## Pb2MgS2Se (space group P-3m1), +2% biaxial strain in the (0001) plane
rev-vdW-DF2 results
calculated band gap: 0.72 eV

## Co$_{4}$HfZrSi$_{4}$ (space group C2/m), +2% biaxial strain in the (010) plane, other dimensions held
WC results
calculated band gap: 0.00 eV

## Ba$_{2}$BiTaO$_{6}$ (space group Pmm2)
HSE06 results
calculated band gap: 2.77 eV
expt.: Ba2BiTaO6 (R-3): band gap = 3.2 eV (film, 40 nm, optical absorption)

## Y$_{2}$In$_{2}$AlN$_{5}$ (space group Imm2), at 9 GPa
PBE results
calculated band gap: 1.64 eV

## Ir$_{2}$PtNiSi$_{4}$ (space group Pm), -1% biaxial strain in the (100) plane
rSCAN results
calculated band gap: 0.00 eV

## Hg$_{2}$ZnTe$_{3}$ (space group C2)
PBE0@PBE results
calculated band gap: 1.44 eV

## BiSbSe$_{3}$ (space group Pnma), -3% uniaxial strain along [010], other dimensions held
HSE06@PBE results
calculated band gap: 1.07 eV

## NaInSe2 (space group R-3m), -1.2% uniaxial strain along [1-100]
PBE results
calculated band gap: 1.02 eV